Computed values

Q: What does mBJ give for AlGaSc2O6 (P-6m2, hexagonal)?
A: The me* is 0.70 m₀.

Task: estimate the r2SCAN result for Al2Ga3InN6 (Pm, monoclinic) (-1% [010] uniaxial strain).
Answer: lattice parameter a 5.586 Å, b 3.175 Å, cell parameter along the c axis 7.895 Å, theoretical density 5.479 g/cm³, mean distance to the closest neighbouring atom 1.921 Å and d_min(Al–first shell) 1.883 Å

Q: What does LDA give for ReHfS2Se2 (P3m1, trigonal)?
A: The DOS near EF (about ±0.2 eV) is 0.517 states/eV per atom.

Q: What does r2SCAN give for trigonal barium silicide ((0001) plane strained biaxially by -4.5%, remaining dimensions unchanged)?
A: The lowest q = 0 optical phonon frequency ν_opt (minus sign if imaginary) is 150.3 cm^-1.

Task: estimate the PET-OMat-S (machine-learned potential) result for Zr5HfN6 (Pmmm, orthorhombic).
Answer: G_Hill 129.8 GPa and modulus of elasticity (Hill average) 329.7 GPa

Q: What does PBE give for HfBaC2 (R3m, rhombohedral) (remark: doubtful)?
A: The DOS near EF (about ±0.2 eV) is 0.641 states/eV per atom.

Q: What does LDA give for face-centered cubic ruthenium metal?
A: The volume per atom is 13.1 Å³ per atom.
Measurements on Ru (P63/mmc) find a volume of 13.57 Å³/atom (diffraction).

Q: What does PET-MAD-S 1.6 (machine-learned potential) give for C5Si7 (Cm, monoclinic)?
A: The lowest q = 0 optical phonon frequency ν_opt (minus sign if imaginary) is 120.2 cm^-1.